DFT results

SnPbSSe (R3m) by r²SCAN → volume 27.2 Å³ per atom
Pb2SnTiO6 (No. 99), at 3 GPa by LAK → volume 13.2 Å³ per atom
wurtzite ZnTe by GGA-PBE → volume 29.6 Å³ per atom [lab value: volume 27.59 Å³/atom (diffraction)]
FeCoB2 (No. 31), (001)-plane biaxial strain: +3% by PET-OMat-S (machine-learned potential) → volume 8.2 Å³ per atom
K2TaBiO6 (P4/mmm) by MACE-MPA-0 (machine-learned potential) → volume 14.3 Å³ per atom
TiCoNiSi3 (No. 160), (0001)-plane biaxial strain: +2% by PET-OMat-S (machine-learned potential) → volume 14.1 Å³ per atom
Au3InBi (No. 10) by GGA-PBEsol → volume 22.3 Å³ per atom
CoNiSi4 (R-3m), -1.6% uniaxial strain along [0001] by PET-MAD-S 1.6 (machine-learned potential) → volume 12.5 Å³ per atom
Co4GeSi3 (No. 146), uniaxial strain ε = +2% along [1-100] by GGA-PBE → volume 11.4 Å³ per atom
ErZnPb (No. 216), (001)-plane biaxial strain: -3% by SevenNet-l3i5 (machine-learned potential) (remark: not the ground state) → volume 23.7 Å³ per atom
Ga5SbAs6 (No. 25) by GGA-PBEsol → volume 24.3 Å³ per atom
TaNbP2 (No. 7) by PET-OMAD-S (machine-learned potential) → volume 15.5 Å³ per atom
rhombohedral BaTiO3 (R3m), -1.2% uniaxial strain along [1-100] by rigid-ion Morse (force field) (remark: doubtful) → volume 12.8 Å³ per atom [lab value: unstrained BaTiO3 (R3m): volume 12.84 Å³/atom (diffraction)]
GaBNAs (R3m), at 2 GPa by LDA → volume 12.5 Å³ per atom
PbCaZrRuO6 (No. 216) by SevenNet-l3i5 (machine-learned potential) → volume 13.4 Å³ per atom
Ti6GaPb (No. 187), uniaxial strain ε = +2% along [11-20] by PET-OMat-S (machine-learned potential) → volume 17.6 Å³ per atom